First-principles data

DFT (LDA) run on fcc Co finished: average DOS within approximately ±0.2 eV of the Fermi level = 1.228 states/eV per atom, Fermi velocity averaged over the Fermi surface = 3.520 10⁵ m/s, spin polarization near E_F = -63.40 %, largest local magnetic moment (spin contribution) = 1.572 Bohr magnetons; vs experiment: Co (cubic close-packed (fcc), nanocrystalline, Fm-3m): ordered moment 1.8 μB (film, 21.6 nm, for Co, 300 K, SQUID magnetometry)
DFT (LDA) run on hexagonal Pt₂Cu₃Al₃ (P6̄m2) finished: average DOS within approximately ±0.2 eV of the Fermi level = 0.431 states/eV per atom
DFT-PBE run on trigonal AgInOS (P3m1), pressurized to 4 GPa finished: average DOS within approximately ±0.2 eV of the Fermi level = 0.417 states/eV per atom, Fermi velocity averaged over the Fermi surface = 2.699 10⁵ m/s
WC run on trigonal CoNiGe (P3m1), using the PdNiGe cell parameters finished: average DOS within approximately ±0.2 eV of the Fermi level = 0.997 states/eV per atom, spin polarization near E_F = -45.68 %, largest local magnetic moment (spin contribution) = 1.392 Bohr magnetons
PBE+D3(BJ) run on orthorhombic AuTe₂I (Pmma), +3% (010) biaxial strain (remark: doubtful) finished: average DOS within approximately ±0.2 eV of the Fermi level = 0.119 states/eV per atom
DFT-r2SCAN run on TiW6 (Fmmm) finished: average DOS within approximately ±0.2 eV of the Fermi level = 0.569 states/eV per atom
rev-vdW-DF2 run on YNbSe2Te2 (P-6m2), at 2 GPa finished: average DOS within approximately ±0.2 eV of the Fermi level = 0.980 states/eV per atom
WC run on orthorhombic Ti₃CN₂ (Immm), +1.2% (010) biaxial strain finished: average DOS within approximately ±0.2 eV of the Fermi level = 0.368 states/eV per atom
DFT-PBE run on IrCu7 (P4/mmm), +1.5% uniaxial strain along [110] finished: average DOS within approximately ±0.2 eV of the Fermi level = 0.457 states/eV per atom
DFT-PBE run on monoclinic CoNiGeS₄ (Cm), using the CoNiSnS₄ cell parameters finished: average DOS within approximately ±0.2 eV of the Fermi level = 0.439 states/eV per atom
DFT-PBE run on stannite Cu₂CoSnS₄ finished: average DOS within approximately ±0.2 eV of the Fermi level = 0.317 states/eV per atom, spin polarization near E_F = -40.05 %, largest local magnetic moment (spin contribution) = 2.051 Bohr magnetons
LAK run on Li4Rh2ZnPb (R3m) finished: average DOS within approximately ±0.2 eV of the Fermi level = 0.295 states/eV per atom
DFT-PBE run on LaSnPd2 (P4/mmm) finished: average DOS within approximately ±0.2 eV of the Fermi level = 0.535 states/eV per atom, modulus of rigidity (Hill average) = 17.57 GPa, VRH Young's modulus = 49.32 GPa, single-crystal elastic constant C11 = 127.0 GPa, single-crystal elastic constant C12 = 75.82 GPa, single-crystal elastic constant C13 = 68.14 GPa
DFT-PBEsol run on trigonal Ag₂PdAl (P3m1), pressurized to 2.5 GPa finished: average DOS within approximately ±0.2 eV of the Fermi level = 0.368 states/eV per atom
TPSS run on InAlB2Sb4 (Cm), -2% biaxial strain in the (001) plane finished: average DOS within approximately ±0.2 eV of the Fermi level = 0.132 states/eV per atom
DFT-PBE run on WMo (R-3m) finished: average DOS within approximately ±0.2 eV of the Fermi level = 0.798 states/eV per atom, Fermi velocity averaged over the Fermi surface = 6.595 10⁵ m/s, relative energy E_rel (reference: Cmmm structure) = 393.3 meV atom⁻¹
PBE+D3(BJ) run on trigonal V₃S₄Se₂ (P3̄m1), using the Sn₃S₄Se₂ cell parameters finished: average DOS within approximately ±0.2 eV of the Fermi level = 1.202 states/eV per atom, spin polarization near E_F = 88.82 %, largest local magnetic moment (spin contribution) = 1.411 Bohr magnetons
DFT-r2SCAN run on FeB-type HfSi, uniaxial strain ∥ [100]: -1% finished: average DOS within approximately ±0.2 eV of the Fermi level = 0.207 states/eV per atom, ΔE vs. the undeformed cell = 1.088 meV atom⁻¹, σ (uniaxial, tension positive) = -1.988 GPa
optB88-vdW run on monoclinic PdPt₂NiSi₄ (Pm) finished: average DOS within approximately ±0.2 eV of the Fermi level = 0.282 states/eV per atom
DFT-r2SCAN run on CsCl-type CoSi (Pm3̄m) finished: average DOS within approximately ±0.2 eV of the Fermi level = 0.318 states/eV per atom, Fermi velocity averaged over the Fermi surface = 3.672 10⁵ m/s, spin polarization near E_F = -41.43 %, largest local magnetic moment (spin contribution) = 0.944 Bohr magnetons, relative energy E_rel (reference: P213 structure) = 152.8 meV atom⁻¹
DFT-r2SCAN run on rhombohedral CdSnSTe (R3m) (remark: doubtful) finished: average DOS within approximately ±0.2 eV of the Fermi level = 0.044 states/eV per atom
DFT-PBEsol run on orthorhombic NbRh (Pmma) finished: average DOS within approximately ±0.2 eV of the Fermi level = 1.022 states/eV per atom, Fermi velocity averaged over the Fermi surface = 4.029 10⁵ m/s
RPBE run on tetragonal VHfCN (P4/mmm) finished: average DOS within approximately ±0.2 eV of the Fermi level = 0.775 states/eV per atom, Fermi velocity averaged over the Fermi surface = 2.978 10⁵ m/s, spin polarization near E_F = 63.72 %
DFT-PBE run on orthorhombic Ag₃Cu₃Sn₂ (Pmm2), -1.5% (001) biaxial strain, out-of-plane dimension fixed finished: average DOS within approximately ±0.2 eV of the Fermi level = 0.263 states/eV per atom